First-principles data

crystal, space group, case, functional, remark, result, experimental value
La2GdO3, "Immm, No. 71", -, r2SCAN meta-GGA, -, E_f -3.02 eV per atom, -
gamma-lithium beryllium silicate, -, -, r2SCAN meta-GGA, -, mean atomic volume 9.0 Å^3/atom, Li2BeSiO4 (Pc): volume = 8.88 Å³/atom (diffraction)
BaNdAl3O7, "Cmm2, No. 35", -, r2SCAN meta-GGA, -, E_f -3.40 eV per atom, -
Mg7Pt2Au2(110) surface, "I4/mmm, No. 139", -, r2SCAN meta-GGA, -, surface energy 0.93 J/m^2, -
silver orthovanadate, "C2/c, No. 15", -, r²SCAN+rVV10, -, maximum M2 (longitudinal acoustic mode) 52.09 10⁻¹⁵ s³/kg; max. Brillouin FOM (n⁷p²/ρv) 1489.7 10⁻⁹ m² s/kg; pressure derivative of the average refractive index (dn/dP) 22.31 10⁻³ per GPa; highest photoelastic stress coefficient 29.6 per TPa, -
Al2(CN2)C, "P-4m2, No. 115", -, r2SCAN meta-GGA, -, magnetic moment per atom 0.00 μ_B/atom, -
HfZr3N4, "R-3m, No. 166", -, "the Boltzmann equation for a metal (r²SCAN, scaled by Ziman's formula, with PBEsol's spin-orbit correction)", -, electron-phonon resistivity at 77 K in the Ziman approximation 1.86 uOhm cm, -
Sc5Se4, "I4/m, No. 87", -, r2SCAN meta-GGA, the magnetic order is undecided, magnetic moment per atom 0.00 μ_B/atom, -
CsZnBr3, C2/m, -, r²SCAN+rVV10, -, theoretical density 4.23 g/cc; energy relative to competing phases 0 meV atom⁻¹; cohesive energy (E_coh) 2.85 eV per atom, -
Hg3SeS2, "Cc, No. 9", temperature: 300, HSE06 hybrid DFT, k-mesh untested, "highest principal lattice thermal conductivity at 300 K from the Peierls–Boltzmann equation with the HSE06 hybrid functional 0.73 W/m-K; average isotopically pure lattice thermal conductivity at 300 K (BTE, HSE06) 0.71 W/m-K; κL along a at 300 K (HSE06, BTE) 0.71 W/m-K; κL along b at 300 K (BTE, HSE06) 0.70 W/m-K; lattice thermal cond. κ_latt ∥ c (T = 300 K, HSE06, Boltzmann eq.) 0.72 W/m-K", -
thortveitite-type calcium pyroarsenate, -, -, HSE06 hybrid DFT, -, computed lowest direct bandgap 5.71 eV; computed band-gap energy (incl. SOC) 5.71 eV, -
Ag2MoCl6, "R-3, No. 148", -, HSE06 hybrid DFT, without spin-orbit coupling, "minimum vertical separation between the two lowest conduction bands near the CBM (HSE06, up to 5 eV) 2.97 eV", -
CdAlBiTe, "R3m, No. 160", -, r²SCANh, -, E_f -0.33 eV per atom, -
erbium aluminum garnet, "Ia-3d, No. 230", -, r²SCANh, -, E_f -3.65 eV per atom, -
CsTlHg2Se4(031) surface, "I222, No. 23", -, r2SCAN meta-GGA, -, surface energy 0.18 J/m^2, -
YAgIn2, "Cmcm, No. 63", -, "r²SCAN, with independent particles", -, k_film(365 nm) 3.06; film n at 365 nm 2.40, -